First-principles data

Task: estimate the r²SCAN result for Cr₃NaK₂F₁₂ (R3̄m, #166).
Answer: largest local magnetic moment (spin contribution) 2.850 μB

Task: estimate the PBE+D3(BJ) result for Ag3CuI4 (P-43m) (+2.4% biaxial strain in the (110) plane) (remark: doubtful: it includes the strain energy of another functional's geometry).
Answer: energy difference ΔE with respect to the unstrained lattice 12.53 meV per atom

Task: estimate the PET-OMAD-S (machine-learned potential) result for Al₄CuRu (P4/mmm, #123).
Answer: enthalpy of formation -0.27 eV atom⁻¹

Task: estimate the CHGNet 0.3.0 (machine-learned potential) result for spinel Rh₂ZnO₄ (+2% (001) biaxial strain).
Answer: energy difference ΔE with respect to the unstrained lattice 3.882 meV per atom and ⟨σ∥⟩ (tension positive) 2.798 GPa

Task: estimate the r²SCAN result for ZnTe (P6₄22, #181) (+1.5% (0001) biaxial strain).
Answer: mean atomic volume 26.1 Å^3/atom
Experimentally, unstrained ZnTe (F-43m) has a volume of 28.22 Å³/atom (diffraction).

Task: estimate the optB88-vdW result for B3 AlSb.
Answer: Poisson's ratio (Hill) 0.241, Vickers hardness predicted by an empirical model 4.570 GPa, vL (polycrystal) 4.671 km/s, S-wave velocity of the polycrystalline material 2.727 km/s and elastic-constant Debye temperature TD 288.7 K
Experimentally, AlSb (F-43m) has a Poisson's ratio of 0.26 (polycrystal, 298 K), a Knoop hardness of 4 GPa, a longitudinal speed of sound of 4.91 km/s, a transverse speed of sound of 2.84 km/s and a Debye temperature of 292 K (referred to 0 K).

Task: estimate the PBEsol result for MgScGaO4 (R3m) (+1.6% biaxial strain in the (0001) plane).
Answer: mean atomic volume 11.4 Å^3/atom

Task: estimate the GW (G0W0@PBEsol) result for HfMg₂SiO₆ (R3, #146).
Answer: calculated min. direct gap 6.985 eV

Q: What does optB88-vdW give for CuAg₂Co (P2/m, #10) (-0.8% (010) biaxial strain)?
A: The calculated band-gap energy is 0.00 eV.

Task: estimate the MACE-MPA-0 (machine-learned potential) result for IrPt (R-3m) (+3% biaxial strain in the (10-10) plane, other dimensions held) (remark: without LO-TO splitting).
Answer: highest-frequency Γ mode without LO–TO splitting 139 cm-1

Task: estimate the PBE result for NbFeBa₂O₆ (Amm2, #38) (ferromagnetically ordered).
Answer: magnetization M 0.43 μB per atom

Task: estimate the PBEsol result for TaScO₄ (P4̄m2, #115) (fixed YTaO₄ cell) (remark: doubtful).
Answer: electron effective mass m* 0.66 mₑ

Q: What does RPBE give for Pd₂GeBi (Cm, #8) (pressure: 5 GPa)?
A: The near-Fermi-level density of states (DOS, window half-width ≈ 0.2 eV) is 0.332 states/eV per atom.

Q: What does MACE-MPA-0 (machine-learned potential) give for MoWSi₄ (P4/mmm, #123)?
A: The enthalpy of formation is -0.44 eV atom⁻¹.

Task: estimate the PBE result for Sc3InAlN5 (Cm).
Answer: electron effective mass m* 0.46 mₑ

Task: estimate the MACE-MPA-0 (machine-learned potential) result for ScLaO₃ (C2/m, #12) (-1% (100) biaxial strain).
Answer: mean atomic volume 16.4 Å^3/atom
When unstrained ScLaO3 (Pnma) is measured, the volume is 13.31 Å³/atom (diffraction).